Simulation summary

When WMoS2Se2 [P3m1] (-0.75% biaxial strain in the (0001) plane) is calculated with r2SCAN+rVV10 (remark: doubtful: it includes the strain energy of another functional's geometry), the E_strained − E_unstrained is 5.636 meV per atom.
When ordered NbS0.5Se1.5 [P-6m2, #187] is calculated with GFN1-xTB (tight binding) (remark: without LO-TO splitting), the highest-frequency Γ mode without LO–TO splitting is 320 1/cm.
We ran DFT (LDA) on PdSi [Pmmn, #59] and found that its V/N is 13.7 Å³ per atom. Experiment gives PdSi (Pnma) a volume of 14.65 Å³/atom (diffraction).
When SnCdSeTe [Pmm2, #25] is calculated with PET-MAD-S 1.6 (machine-learned potential), the bulk modulus B is 29 GPa.
We ran MACE-MPA-0 (machine-learned potential) on WMo3S6Se2 [Pm] (remark: doubtful: it includes the strain energy of another functional's geometry) and found that its formation energy from the elements is -0.79 eV per atom.
When a sheet of ordered InSe0.5S0.5 is calculated with HSE03 (remark: doubtful), the electron affinity is 4.45 eV.
We ran PBE+D3(BJ) on SbGaSe2Te [Cm, #8] (under biaxial strain of +2% in the (100) plane) and found that its E_strained − E_unstrained is 4.422 meV per atom and its average in-plane stress (tensile positive) is 1.446 GPa.
When ScPb2TaO6 [Pmm2, #25] is calculated with DFT (LDA), the calculated lowest direct band-gap energy E_dir is 2.658 eV.